With PBE+D3(BJ), we obtain for trigonal cadmium bromide [P3̄m1] a computed energy band gap of 2.8 eV. In experiments on CdBr2 (R-3m), the band gap is 4.5 eV. Calculations on orthorhombic TiTaSi₂ [Pmmm] (at the lattice parameters of TiVSi₂) with DFT (PBE) yield a computed energy band gap of 0.0 eV. Calculations on β-gallium oxide (ε_biax = +1.5% in the (001) plane) with PBE0@PBE yield a computed energy band gap of 4.5 eV. In experiments on unstrained Ga2O3 (C2/m), the band gap is 4.8 eV (approximate). Calculations on monoclinic Na₆ZnTl₂ [C2/m] with revTPSS yield a computed energy band gap of 0.0 eV. With DFT (PBEsol), we obtain for cubic Li₂NaAs [Fm3̄m] a computed energy band gap of 1.1 eV. Calculations on trigonal MgPb₂S₂Se [P3m1] (at the lattice parameters of MgCd₂S₂Se) with HSEsol yield a computed energy band gap of 0.7 eV. Calculations on SnGeSi4N8 [Pm] (+2.4% uniaxial strain along [100], other dimensions held) with HSE06@PBE yield a computed energy band gap of 3.8 eV. Calculations on orthorhombic WMoO₄ [Pnc2] with DFT (PBEsol) yield a computed energy band gap of 0.0 eV. With hybrid DFT (HSE06), we obtain for CdHgSTe [P3m1] (-1.2% uniaxial strain along [0001]) a computed energy band gap of 0.5 eV. With DFT (r2SCAN), we obtain for Sc3Ti2N3O4 [I-4m2] (at 8 GPa) a computed energy band gap of 0.7 eV. Calculations on a sheet of sodium tetrachlorobismuthate with hybrid DFT (HSE06) yield a computed energy band gap of 3.8 eV. With HSE06@PBE, we obtain for MgTa2O6 [P42/mnm] (+2.4% uniaxial strain along [001]) a computed energy band gap of 4.8 eV. In experiments on unstrained MgTa2O6 (P42/mnm), the band gap is 4.28 eV (absorption edge in optical transmission). With HSE06@PBE, we obtain for monoclinic GeSi₅N₈ [Pm] ((001) in-plane biaxial strain of +1.6%, no out-of-plane cell relaxation) a computed energy band gap of 5.3 eV. With SCAN, we obtain for trigonal In₅AlP₄As₂ [P3m1] (ε_biax = -3% in the (0001) plane) a computed energy band gap of 0.7 eV. Calculations on trigonal Mo₂S₃Se [P3m1] (ε_biax = -1.5% in the (0001) plane) with GW (G0W0@LDA) (remark: doubtful) yield a computed energy band gap of 1.3 eV. In the lab, Mo2S3Se (alloy, P63/mmc) shows an optical gap of 1.79 eV (1 layer, photoluminescence). Calculations on cubic potassium cadmium fluoride (3 GPa) with GLLB-SC yield a computed energy band gap of 6.2 eV. Calculations on LiH2N [I-4] (at 2 GPa) with HSE06@PBE yield a computed energy band gap of 5.1 eV. Calculations on KNO3 phase IV [Pnma] (+3% biaxial strain in the (001) plane) with HSE06@PBE yield a computed energy band gap of 5.1 eV. With GFN1-xTB (tight binding), we obtain for 24R-silicon carbide (ε_biax = +2.4% in the (101̄0) plane) a computed energy band gap of 2.0 eV. Measurements on unstrained SiC (24-layer polytype, R3m) find a band gap of 2.73 eV (optical). Calculations on rhombohedral manganese selenide [R3̄m] (2 GPa) with LAK yield a computed energy band gap of 1.7 eV. Measurements on MnSe (NaCl type, Fm-3m) at ambient pressure find a band gap of 2.5 eV. With GW (G0W0@PBEsol), we obtain for anatase-type zirconia (-0.75% uniaxial strain parallel to [001]) a computed energy band gap of 5.7 eV. In the lab, unstrained ZrO2 (phase not stated) shows a band gap of 5.8 eV (indirect). With DFT (r2SCAN), we obtain for Ruddlesden-Popper Sr2SnO4 [I4/mmm] a computed energy band gap of 3.6 eV. Experimentally, Sr2SnO4 (Cmce) has an optical gap of 4.6 eV (roughly, at an unstated temperature, by optical absorption). Calculations on TiSiO4 [P2] (-3% biaxial strain in the (100) plane) with DFT-LDA yield a computed energy band gap of 4.0 eV. With DFT (PBE), we obtain for tetragonal CdCoO₃ [P4/mmm] (6 GPa) a computed energy band gap of 0.0 eV.